Calculated properties

Crystal  Symmetry  System  Functional  Remark  Result  experiment
ordered Hg₀.₂₅Mg₀.₇₅S₀.₅Se₀.₅  Pmm2  -  rSCAN  -  enthalpy of formation -1.22 eV atom⁻¹  -
La₄O₄TeS  Cmmm  (100) plane strained biaxially by -0.8%  B3PW91  -  calculated Eg 3.70 eV  -
Cd₃SnSe₄  I-42m  uniaxial strain ε = -2% along [100]  PBEsol  -  strain energy 0.582 meV/atom; axial stress under uniaxial loading (tensile positive) -0.293 GPa  -
TeO₂  P4₂/mbc  -  LDA  doubtful: it includes the strain energy of another functional's geometry  enthalpy of formation -1.30 eV atom⁻¹  TeO2 (P41212): formation enthalpy = -77.3 kcal/mol (298 K)
Ba₂GaSn  Amm2  -  MS-PBEl  -  density of states within about 0.2 eV of the Fermi energy 0.738 states/eV per atom; mean carrier speed at the Fermi energy 2.171 10⁵ m/s  -
Ba₂PtAu  Amm2  -  r2SCAN  -  enthalpy of formation -0.83 eV atom⁻¹  -
CaSn₄S₅  Immm  -  r2SCAN+rVV10  -  enthalpy of formation -0.88 eV atom⁻¹  -
Rh2CuAl3  Cmmm  -  HISS  -  volume per atom 13.1 Å³ per atom  -
NiCu₂In₄  R-3m  in the unit cell of NiAu₂In₄  r2SCAN  -  density of states within about 0.2 eV of the Fermi energy 0.447 states/eV per atom  -
zinc-blende CuO  -  +2.4% axial strain along [110] at fixed cross-section  MS2  -  density of states within about 0.2 eV of the Fermi energy 1.175 states/eV per atom; mean carrier speed at the Fermi energy 2.798 10⁵ m/s  -
K₂CoF₂Br₂  C2/m  (001) in-plane biaxial strain of +2%, no out-of-plane cell relaxation  PBEsol  without LO-TO splitting  top zone-centre optical mode 446 cm-1  -
Mg2AlNbO6  Fm-3m  -  HLE17  -  median optical transition energy E_med 6.949 eV  -
cubic BaF₂  -  (110) plane strained biaxially by +1.6%  LDA  -  calculated minimum direct band gap 6.466 eV  unstrained BaF2 (Fm-3m): smallest direct gap = 11.0 eV (far-UV reflectance)
RbCaH₂F  P4/mmm  uniaxial strain ε = -0.8% along [100]  LDA  -  calculated Eg 2.67 eV  -
Pb4SiGe3  P3m1  -2.25% biaxial strain in the (10-10) plane  SevenNet-0 (machine-learned potential)  -  volume per atom 33.3 Å³ per atom  -
ZrTi₂Ag  P4/mmm  -  PBEsol  -  lowest zone-center optical phonon frequency (negative if imaginary) 102.8 cm-1; basal-plane ρe-ph at 300 K 35.10 μΩ-cm; e-ph resistivity at 300 K (I ∥ c) 50.96 μΩ-cm; λ 0.346; electron mean free path (EMFP) at 300 K 4.359 nm  -
SnGeSi4  Imm2  -  PET-OMat-S (machine-learned potential)  -  θD from the mean sound velocity 406.9 K  -
Hf3S4Se2  P31m  -  rVV10  -  hole effective mass (harmonic mean over directions) 0.634 m_0; polycrystalline shear modulus in the Voigt-Reuss-Hill approximation 24.31 GPa; Young's modulus E in the Hill approximation 60.05 GPa; second-order elastic constant C11 128.2 GPa; second-order elastic constant C12 25.90 GPa; second-order elastic constant C13 10.82 GPa  -
ordered Cs₀.₅K₀.₅LiTe  P4mm  -  PBEsol  -  static relative permittivity 9.0  -
AgTlGeCl₆  P312  -  BLYP  without LO-TO splitting  top zone-centre optical mode 246 cm-1  -
AgBrCl  P2₁/m  -  LDA  doubtful: it relaxed to a cell whose proportions differ from the given one's by over 8%  density of states within about 0.2 eV of the Fermi energy 0.849 states/eV per atom  -
AuPdSn  P4/nmm  -  PET-OMAD-S (machine-learned potential)  without LO-TO splitting  top zone-centre optical mode 173 cm-1  -
TeS3  R-3c  -  optB88-vdW  -  density of states within about 0.2 eV of the Fermi energy 0.582 states/eV per atom  -
TaWCo4  Cmmm  on the lattice of TaWMo4  PBEsol  -  avg. NN distance rNN 2.611 angstrom; avg. NN distance at the Co site (8 neighbors) 2.772 angstrom  -